Calculated properties

At the DFT-PBEsol level, NbB3 (No. 15) shows a formation energy per atom of -0.5 eV per atom.

According to DFT (r2SCAN), a neutral missing O atom in Re2FeO8 (No. 12) (O-rich conditions) has a ΔE_f of 3.8 eV.

According to a hydrogen-like model (on r2SCAN+rVV10's band mass), the Na interstitial in GaIn3Sb4 (No. 215) (remark: a hydrogen-like estimate) has a donor ionization energy ΔE_D from the conduction band edge of 0.00 eV and a depth of the deepest CTL from the closest band edge of 0.00 eV.

According to DFT (r2SCAN), the (101) surface plane of InAg2BSe4 (No. 82) has a γ_surf of 0.3 J/m².

According to a search for surface states (r2SCAN), SrMg2Sb2 (P-3m1) (face: (1 0 1), atoms: as cut) has a calculated energy range of the band gap covered by surface states of 0.00 eV, a calculated in-gap extent of occupied surface states above the bulk VBM of 0.00 eV and a calculated intrusion of empty surface bands into the bulk gap of 0.00 eV.

At the hybrid DFT (HSE06) level, SiAs2Se4 (No. 166) shows a calculated band gap of 0.5 eV.

At the the study of a defect in DD-RSH-CAM (with r2SCAN's lattice and size correction) level, interstitial Cl in moganite-type AlPO4 (P2/c) shows an E_C − E_D (DD-RSH-CAM) of 6.41 eV, a DD-RSH-CAM acceptor transition level of the defect relative to the valence band maximum of 4.65 eV and a depth of the deepest CTL from the closest band edge (DD-RSH-CAM functional) of 4.65 eV.

At the DFT (r2SCAN) level, a dilute W solute in ScHf5N4 (C2/m) shows a tungsten heat of solution of 1.82 eV, an E_sol(W) at the solubility limit of 2.01 eV and a volume change per W solute atom of -6.0 Å3.

At the HSE06 with spin-orbit coupling where it matters, averaged at 300 K, over all directions level, AlInP2 (No. 115) shows a direction-averaged hole mass from HSE06 of 0.51 m_e.

According to DFT (r2SCAN), the H interstitial in Sc8C4N (No. 166) has an E_b of one added H atom of 1.25 eV, a lattice volume expansion due to a single hydrogen interstitial of -2.3 Å3 and a net cell magnetic moment change ΔM for one added H atom of -0.95 Bohr magnetons.

According to DFT (r2SCAN), GaAg12Mg7 (No. 160) has a mean atomic volume of 18 Å³/atom.

At the hybrid DFT (HSE06) level, MgBa2AsP (No. 36) shows a calculated direct gap E_g^dir of 1.79 eV.

At the DFT (r2SCAN) level, Sn7Cu5 (No. 107) shows a magnetic moment of 0.0 Bohr magnetons per atom.

According to hybrid DFT (HSE06), InPrO3 (No. 62) (remark: without spin-orbit coupling) has a HSE06 conduction-band complexity factor of 1, a m_e* (HSE06, lightest direction) of 0.36 m_e, an effective mass m* of electrons along the axis of largest mass from the HSE06 hybrid functional of 0.43 m_e, a minimum vertical separation between the two lowest conduction bands near the CBM (HSE06) of 2.22 eV, an assured electron Fermi-surface complexity factor N_v*K* at the HSE06 level of 1 and an assured electron density-of-states effective mass (HSE06) of 0.39 m_e.

At the r2SCANh level, Sr7CaCu16Si8Se32 (P1) shows a calculated band gap of 1.9 eV.

At the the study of adsorption in HSE06+D4 (starting from r2SCAN+rVV10's structures) level, the (010) surface plane of OsSbS (No. 14) shows a HSE06-D4 adsorption energy of CO of -2.60 eV.

At the hybrid DFT (HSE06) level, Ga3ScS6 (No. 148) shows a calculated band gap of 2.2 eV.

At the hybrid DFT (HSE06) level, beta-TaON shows a calculated direct gap E_g^dir of 3.36 eV and a calculated E_g^SOC of 3.12 eV. As measured, TaON (P21/c) has a smallest direct gap of 2.67 eV (powder, optical) and a band gap of 2.5 eV.

At the r2SCAN+rVV10 level, PbHg2Er (No. 123) (remark: 4f levels left out) shows a calculated band gap of 0.0 eV.

According to DD-RSH-CAM with spin-orbit coupling, Al6Ge5 (No. 167) has a calculated band gap of 0.6 eV.

At the DFT (r2SCAN) level, the (100) surface plane of B2 MgLa (No. 221) shows a γ_surf of 0.9 J/m².

According to DFT (r2SCAN), Ba2Ca3Al5Si5 (P-6m2) has a magnetic moment of 0.0 Bohr magnetons per atom.

At the G0W0@r2SCAN, with spin-orbit coupling where it matters, at 300 K level, AgCd2InSe4 (I-42m) (start: r²SCAN, carriers: both) shows an n-type DOS effective mass m_d* at the G₀W₀ level of 0.10 m_e and a hole DOS effective mass (G0W0) of 0.68 m_e.

According to r2SCAN+rVV10, the (100) surface plane of GaLa3O6 (No. 36) has a depth of the valence band maximum below the vacuum level in semilocal DFT of 2.80 eV and an electron affinity E_ea calculated with a semilocal XC functional of -1.60 eV.